Computed values

DFT (PBEsol) run on HfTiNbN3 [Imm2] finished: volume = 10 Å³ per atom
MACE-MPA-0 (machine-learned potential) run on SnSi3 [R3m] finished: formation energy = 0.1 eV atom⁻¹
MACE-MPA-0 (machine-learned potential) run on GaPO4 [I-4], lattice fixed to that of AlPO4 finished: bulk modulus B = 24 GPa
PET-OMat-S (machine-learned potential) run on Zn2GeSiN4 [Pc] (remark: without LO-TO splitting) finished: ω_max(Γ) = 839 cm⁻¹
PET-OMat-S (machine-learned potential) run on cubic AlAs, under +2.25% shear between [110] and [001] finished: strain energy E_s = 1.978 meV per atom, τ_shear = 1.180 GPa
DFT-LDA run on LaIn3 [Pm-3m] finished: electronic density of states near the Fermi level (within about 0.2 eV) = 0.523 states/eV per atom
DFT-LDA run on CsCuVN2 [P-4m2], lattice fixed to that of RbCuVN2 finished: electronic density of states near the Fermi level (within about 0.2 eV) = 0.489 states/eV per atom, degree of spin polarisation around E_F = -1.14 %
DFT (PBEsol) run on SrLaGaO4 [I4mm], +0.75% biaxial strain in the (110) plane finished: CBM effective mass = 0.65 m_0
r2SCAN meta-GGA run on Al3V3N8 [P-6] (remark: doubtful: it includes the strain energy of another functional's geometry) finished: formation energy = -1.1 eV atom⁻¹
MACE-MPA-0 (machine-learned potential) run on ilmenite AgSbO3 [R-3] finished: volume = 14 Å³ per atom; vs measured: AgSbO3 (Fd-3m): volume 13.44 Å³/atom (298 K, diffraction)
DFT-LDA run on HfMn2 [P6_3/mmc], -1% biaxial strain parallel to (11-20) finished: volume = 13 Å³ per atom; vs measured: unstrained HfMn2 (P63/mmc): volume 14.79 Å³/atom (diffraction)
DFT (PBEsol) run on Cd2HfZrO6 [R3] finished: calculated E_g = 2.2 eV